Calculated properties

ordered Zr0.25Ti0.75Si (space group Cm, #8) / MACE-MPA-0 (machine-learned potential) / mean atomic volume: 15.6 Å³/atom
Ni3Sn (space group P63/mmc) / DFT (LDA) / mean atomic volume: 12.1 Å³/atom [experiment: volume 12.89 Å³/atom (diffraction)]
NiPtAs2 (space group P-3m1) / DFT-HSE06 / mean atomic volume: 15.6 Å³/atom
CrRu2Zn (space group Fm-3m, #225), under 10 GPa / PET-MAD-S 1.6 (machine-learned potential) / mean atomic volume: 12.4 Å³/atom